DFT results

C4H12Br2CuN20 (space group P4nc) (on the lattice of C4H12Cl2CuN20) was studied in r2SCAN+D3(BJ), where its Voigt–Reuss–Hill shear modulus equals 11.51 GPa, its E_Hill equals 30.54 GPa, its elastic constant C11 equals 43.24 GPa, its elastic constant C12 equals 31.54 GPa, its elastic constant C13 equals 18.61 GPa and its elastic constant C33 equals 42.26 GPa.

V7Ge (space group Pm-3, No. 200) was studied in PBEsol, where its mean atomic volume equals 13.0 Å³/atom.

ZnY2Pd3 (space group P4/mmm, No. 123) (biaxial ε_∥ = -2%, (001) plane) was studied in LDA (remark: doubtful: the k-mesh, or the interpolation on it, may be too coarse), where its D(E) averaged from about 0.2 eV below to about 0.2 eV above E_F equals 0.533 states/eV per atom, its strain energy E_s equals 5.020 meV atom⁻¹ and its average in-plane stress (σ_xx + σ_yy)/2 (tensile > 0) equals -1.276 GPa.

SrAsH (space group R3m, No. 160) (biaxial ε_∥ = +0.75%, (0001) plane) was studied in r2SCAN+rVV10, where its mean atomic volume equals 22.3 Å³/atom.

Within PBEsol, CrGa (space group Pm-3m) (+0.8% uniaxial strain along [111]) is found to have a mean atomic volume of 13.8 Å³/atom. Experimentally, unstrained CrGa (R-3m) has a volume of 13.78 Å³/atom (diffraction).

Rb2SeBr6 (space group Fm-3m, No. 225) (at the lattice parameters of Rb2SeCl6) was studied in SCAN, where its calculated energy band gap equals 1.60 eV.

Within EAM (force field), Pt2AuCu2Pd3 (space group C2/m) (+3.6% uniaxial strain along [010], other dimensions held) is found to have a strain energy E_s of 13.16 meV atom⁻¹ and a uniaxial stress (tension positive) of 7.776 GPa.

Within RPA@r2SCAN, Sc2WMo (space group P4mm) is found to have a ΔH_f of 0.10 eV/atom.

In2Ga2AsSb3 (space group R-3m) was studied in r²SCAN, where its ΔH_f equals -0.02 eV/atom.

Within MACE-MPA-0 (machine-learned potential), MgLa3O (space group Pm-3m, No. 221) (+2% strain along the [001] axis, no transverse cell relaxation) is found to have a strain energy E_s of 2.679 meV atom⁻¹ and a uniaxial stress (tension positive) of 1.580 GPa.

Within r²SCAN, YRhH6 (space group R-3m, No. 166) (-1% [0001] uniaxial strain) is found to have a strain energy E_s of 0.365 meV atom⁻¹ and a uniaxial stress (tension positive) of -1.167 GPa.

Zr2Hf2PtSe10 (space group P3m1, No. 156) was studied in HSE06, where its calculated energy band gap equals 0.66 eV.

Within PBEsol+DMFT, MgTi3Pt4 (space group R-3m, No. 166) is found to have a maximum PM-phase persistent d-shell moment of 0.201 μ_B, a largest instantaneous d-shell magnetic moment of 1.594 μ_B and a quasiparticle mass enhancement 1/Z of 1.148.

Within PBEsol, Ta2SnO6 (space group C2/m, No. 12) is found to have an electron band mass of 0.90 m_e.

C2H6Cd (space group P21/c, No. 14) was studied in r2SCAN+D3(BJ), where its mean atomic volume equals 10.0 Å³/atom. In experiments on C2H6Cd (P21/c), the volume is 11.16 Å³/atom (150 K, diffraction).

K4WO5 (space group I4, No. 79) was studied in LDA, where its calculated energy band gap equals 3.00 eV.